First-principles data

[TPSS] Fe1 In4 [No. 229]: cell volume per atom = 23.1 Å3/atom
[MACE-MPA-0+D3(BJ) (machine-learned potential)] La1 O3 Y1 [No. 187], (0001) biaxial strain, ε = +0.8%: cell volume per atom = 20.9 Å3/atom
[rev-vdW-DF2] S2 Te4 W3 [No. 156], 4.5 GPa: cell volume per atom = 21.5 Å3/atom
[DFT-LDA] hexagonal WSi2 [No. 180], uniaxial strain ε = +1% along [0001]: cell volume per atom = 13.1 Å3/atom; vs measured: unstrained WSi2 (I4/mmm): volume 13.48 Å³/atom (diffraction)
[PET-OMat-S (machine-learned potential)] Co3 La4 Zn1 [No. 25] (remark: doubtful: it relaxed to a cell whose proportions differ from the given one's by over 8%): cell volume per atom = 23.7 Å3/atom
[DFT (PBEsol)] Ba8 Ge1 P8 Sn3 [No. 1]: cell volume per atom = 30.3 Å3/atom
[PET-OMAD-S (machine-learned potential)] Ag4 O5 Se1 [No. 87]: cell volume per atom = 12.4 Å3/atom
[GFN1-xTB (tight binding)] Al2 As1 P1 [No. 164]: cell volume per atom = 17.0 Å3/atom
[SevenNet-l3i5 (machine-learned potential)] Au9 Bi2 In3 Sb1 [No. 146], 2 GPa: cell volume per atom = 22.8 Å3/atom
[r2SCAN meta-GGA] Bi1 La1 O1 Pt1 [No. 129]: cell volume per atom = 21.3 Å3/atom
[vdW-DF3-opt1] Ta2MoWCo8 [P-4m2]: cell volume per atom = 11.9 Å3/atom
[r2SCAN meta-GGA] Nb5 P6 Ta1 [No. 38], (100) biaxial strain, ε = -3%: cell volume per atom = 15.3 Å3/atom
[rMS-RPBEl] Ba2BiAsO6 [Fm-3m]: cell volume per atom = 15.0 Å3/atom
[PET-OMat-S (machine-learned potential)] Cu3 Li4 [No. 139]: cell volume per atom = 14.0 Å3/atom
[r2SCAN meta-GGA] Bi1 O6 Pb2 Sc1 [No. 148], uniaxial strain ε = -0.75% along [0001]: cell volume per atom = 14.1 Å3/atom
[r2SCAN meta-GGA] Ga6 La1 Ni3 Pt1 [No. 38]: cell volume per atom = 15.6 Å3/atom
[r2SCAN meta-GGA] Cu3In2Sb [P4/mmm]: cell volume per atom = 17.8 Å3/atom
[HSE06+D3] C1 O2 [No. 62], 3 GPa: cell volume per atom = 12.3 Å3/atom; vs measured: C1 O2 (Pa-3) at ambient pressure: volume 14.82 Å³/atom (150 K, diffraction)
[r2SCAN meta-GGA] Ca1 Hf3 O9 Pb2 [No. 65]: cell volume per atom = 13.8 Å3/atom
[PET-OMat-S (machine-learned potential)] Hf1 N2 Pb1 [No. 129]: cell volume per atom = 16.4 Å3/atom
[MACE-MPA-0 (machine-learned potential)] Ca1 Cu3 O4 [No. 65], uniaxial strain ε = -1.5% along [010]: cell volume per atom = 12.2 Å3/atom
[PET-OMat-S (machine-learned potential)] AlB2-type TiB2: cell volume per atom = 8.6 Å3/atom; vs measured: volume 8.59 Å³/atom (diffraction)
[r2SCAN meta-GGA] In1 Sc1 Te2 [No. 166]: cell volume per atom = 30.8 Å3/atom
[DFT (PBEsol)] Pt1 Pu1 [No. 166] (remark: not the ground state): cell volume per atom = 17.8 Å3/atom